First-principles data

| compound | symmetry | system | method | remark | result | measured |
|---|---|---|---|---|---|---|
| B2 PdCu | - | P = 4 GPa | r²SCAN | without LO-TO splitting | top optical phonon 224 cm⁻¹ | - |
| ScHfN<sub>2</sub> | No. 194 | - | HSE | - | density of states within about 0.2 eV of the Fermi level 0.215 states/eV per atom | - |
| Zr4NiCu3 | P4/mmm | - | optB86b-vdW | - | energy of formation -0.19 eV per atom | - |
| Rh3Pt | I4/mmm | - | GGA-PBEsol | - | resistivity times mean free path, ρλ (in the basal plane) 3.394 10⁻¹⁶ Ω m²; resistivity times mean free path, ρλ (along c) 3.841 10⁻¹⁶ Ω m² | - |
| YNiCdSi<sub>2</sub> | No. 119 | at the lattice parameters of YNiZnSi<sub>2</sub> | r²SCAN | - | lowest optical phonon at the zone centre (negative if imaginary) 122.6 cm⁻¹ | - |
| VTa | No. 129 | - | PBEsol+DMFT | - | calculated band gap 0.00 eV | - |
| TaWMoAs<sub>3</sub> | No. 146 | - | HSE | doubtful: it includes the strain energy of another functional's geometry | energy of formation -0.29 eV per atom | - |
| Bi<sub>4</sub>Se<sub>3</sub>O<sub>4</sub> | No. 38 | biaxial ε<sub>∥</sub> = -1.2%, (010) plane | DD-RSH-CAM | - | calculated band gap 1.20 eV | - |
| Nb<sub>4</sub>Rh<sub>4</sub>Sn<sub>3</sub>Sb | No. 215 | - | optB88-vdW | - | density of states within about 0.4 eV of the Fermi level 0.909 states/eV per atom | - |
| SnGe<sub>3</sub>Si<sub>6</sub> | No. 160 | biaxial ε<sub>∥</sub> = +1.2%, (0001) plane | MACE-MPA-0 (machine-learned potential) | without LO-TO splitting | top optical phonon 400 cm⁻¹ | - |
| InGaS<sub>3</sub> | No. 36 | uniaxially strained by -1% along [100] | r²SCAN+D3(BJ) | - | lattice constant a 3.725 Å; lattice constant b 19.32 Å; lattice constant c 6.166 Å; density 4.203 g/cm³; mean distance to the nearest neighbour 2.325 Å; shortest distance from S to its first shell of neighbours 2.230 Å | InGaS3 (Cmc21): a = 3.811, b = 19.06, c = 6.194 Å (on the paper's own axes) |
| In3SbP2As2 | Amm2 | on the lattice of In3GaP2As2 | LDA | - | calculated band gap 0.00 eV | - |
| NaBeBi | No. 194 | - | DD-r²SCANH | - | calculated band gap 1.41 eV | - |
| Ti3Ru2In3 | P-62m | - | PET-MAD-S 1.6 (machine-learned potential) | - | lowest optical phonon at the zone centre (negative if imaginary) 68.05 cm⁻¹ | - |
| CaSnTe<sub>2</sub> | No. 123 | -4.5% biaxial strain parallel to (001), zero out-of-plane strain | GGA-PBEsol | - | energy relative to the unstrained cell 58.45 meV/atom; mean in-plane stress, positive in tension -7.486 GPa | - |
| SnTi<sub>2</sub>CGe<sub>2</sub> | No. 119 | - | GGA-PBEsol | - | energy of formation 0.10 eV per atom | - |
| fcc elemental silver | - | biaxial ε<sub>∥</sub> = -1.5%, (111) plane | GGA-PBEsol | - | volume 16.4 Å³ per atom | unstrained Ag (Fm-3m): volume = 16.87 Å³/atom (diffraction) |
| Ni<sub>3</sub>Cu<sub>2</sub>Ge | No. 65 | - | r²SCAN | - | density of states within about 0.2 eV of the Fermi level 0.393 states/eV per atom; shear modulus (Hill average) 74.32 GPa; Young's modulus (Hill average) 197.6 GPa; Poisson's ratio (Hill average) 0.329; longitudinal speed of sound in a polycrystal 5.606 km/s; transverse speed of sound in a polycrystal 2.829 km/s | - |
| CuPt-ordered Ga<sub>2</sub>AsP | - | - | GGA-PBEsol | - | lowest optical phonon at the zone centre (negative if imaginary) 67.56 cm⁻¹; mean lattice thermal conductivity at 300 K 36.42 W/(m K); lattice thermal conductivity across the c axis at 300 K 37.73 W/(m K); lattice thermal conductivity along the c axis at 300 K 33.81 W/(m K); mean lattice thermal conductivity at 300 K with a single isotope of each element 37.32 W/(m K) | GaP0.5As0.5 (alloy, F-43m): thermal conductivity = 0.14 W/(cm K) (polycrystal, 273 K, Te-, Se- or Si-doped, n = 2-4e18 cm-3) |
| ZrIrSb | No. 216 | - | GGA-PBEsol | - | mean electron mass 0.40 electron masses | - |
| Rb2LiSbCl6 | Fm-3m, no. 225 | - | HSE | - | density 2.996 g/cm³; mean distance to the nearest neighbour 2.809 Å; lattice constant a 10.43 Å; mean distance from the Sb site to its 6 nearest neighbours 2.635 Å | - |
| tetragonal molybdenum monoboride | - | biaxial ε<sub>∥</sub> = +1.6%, (100) plane | r²SCAN+rVV10+SOC | - | volume 10.5 Å³ per atom | unstrained MoB (I41/amd): volume = 10.23 Å³/atom (diffraction) |
| Ba<sub>2</sub>In<sub>2</sub>O<sub>5</sub> (barium indium oxide) | No. 46 | - | HSE | - | calculated band gap 2.29 eV | optical gap = 2.94 eV (at an unstated temperature, by diffuse reflectance spectroscopy, on a polycrystal) |
| Sr2ScAlO6 | Fm-3m | - | MACE-MPA-0 (machine-learned potential) | - | longitudinal speed of sound in a polycrystal 6.673 km/s; transverse speed of sound in a polycrystal 3.259 km/s; elastic Debye temperature 466.0 K | - |